DFT results

Hf-Ti-Zn-In compound HfTiZnIn in P4mm, under biaxial strain of +2.4% in the (001) plane
functional: hybrid DFT (HSE06)
volume: 18.6 Å³ per atom

Hf-Zr-Rh compound Hf2ZrRh in P4/mmm
functional: DFT (r2SCAN)
volume: 19.7 Å³ per atom

Nb3TaCN in Cm
functional: PET-OMat-S (machine-learned potential)
volume: 14.1 Å³ per atom

W2NbAl in P42/mmc
functional: PET-OMAD-S (machine-learned potential)
volume: 15.7 Å³ per atom

Al3P2As in C222
functional: GFN1-xTB (tight binding)
volume: 21.4 Å³ per atom

Ta-Co compound TaCo2 in Cmmm
functional: DFT (r2SCAN)
volume: 12.4 Å³ per atom
experiment: TaCo2 (Fd-3m): volume 12.59 Å³/atom (diffraction)

Zn2BaGeAs in I4mm
functional: SevenNet-0 (machine-learned potential)
volume: 23.2 Å³ per atom

Ti2Sn in I4/mmm
functional: DFT (LDA)
volume: 17.2 Å³ per atom
experiment: Ti2Sn (P63/mmc): volume 17.81 Å³/atom (diffraction)

NbHfTaC3 in Imm2
functional: DFT (LDA)
volume: 11.1 Å³ per atom

VNi5 in Cmmm
functional: hybrid DFT (HSE06)
volume: 10.7 Å³ per atom

In3TiAl2Sb6 in Pmm2
functional: DFT-PBEsol
volume: 32.0 Å³ per atom

Cs2CaGeCl6 in Fm-3m
functional: HSE12
volume: 31.2 Å³ per atom

BaLaFeO4 in I4mm
functional: DFT (r2SCAN)
volume: 14.7 Å³ per atom

barium strontium chloride (BaSr3Cl8) in Pm-3m
functional: DFT-PBEsol
volume: 28.5 Å³ per atom

zinc indium antimonide (Zn2InSb2) in P-3m1
functional: DFT (r2SCAN)
volume: 25.0 Å³ per atom

Y-Cu-Zn compound Y3CuZn2 in P-3m1
functional: r²SCAN+SOC
volume: 22.0 Å³ per atom

TiHfS2Se2 in P1
functional: PET-OMAD-S+D3(BJ) (machine-learned potential)
volume: 19.7 Å³ per atom

Ta2Nb2Fe in I4/mmm
functional: HISS
volume: 16.8 Å³ per atom

molybdenum bromide (MoBr3) in R-3c
functional: DFT (LDA)
remark: not the ground state; doubtful
volume: 23.2 Å³ per atom
experiment: MoBr3 (Pmmn): volume 28.53 Å³/atom (diffraction)

InSc4GeC2 in P-6m2
functional: SevenNet-l3i5 (machine-learned potential)
volume: 17.7 Å³ per atom

calcium sulfide (CaS2) in Immm
functional: SevenNet-l3i5 (machine-learned potential)
volume: 23.4 Å³ per atom

niobium oxide (NbO) in Pm-3m, uniaxial strain ε = +0.5% along [111]
functional: PET-MAD-S 1.6 (machine-learned potential)
volume: 12.6 Å³ per atom
experiment: unstrained NbO (Pm-3m): volume 12.44 Å³/atom (diffraction)

Po3Se4S2 in P1
functional: r²SCAN+D3(BJ)
volume: 28.6 Å³ per atom

TaPt in P4/mmm
functional: HISS
volume: 15.9 Å³ per atom

double half-Heusler InNi2Ti2Sb
functional: DFT (r2SCAN)
volume: 17.1 Å³ per atom

SnInTlMgS4 in I222
functional: rev-vdW-DF2
volume: 24.9 Å³ per atom

RuPbTeO6 in P312, under biaxial strain of +1% in the (0001) plane
functional: SevenNet-0 (machine-learned potential)
volume: 14.8 Å³ per atom

Zr-Pd-Au compound Zr4PdAu in P4/mmm
functional: hybrid DFT (HSE06)
volume: 20.5 Å³ per atom

Ta-Ru-Ir-Co compound Ta2Ru2IrCo3 in C2/m
functional: r²SCAN+SOC
volume: 13.3 Å³ per atom

Ti-Cu compound Ti3Cu2 in I4/mmm
functional: PET-OMat-S (machine-learned potential)
volume: 14.9 Å³ per atom

SrZn3Ga in I4mm
functional: DFT (r2SCAN)
volume: 20.1 Å³ per atom

Mg2ZnN2 in I4/mmm, -1.2% biaxial strain in the (100) plane
functional: SevenNet-l3i5+D3(BJ) (machine-learned potential)
volume: 11.6 Å³ per atom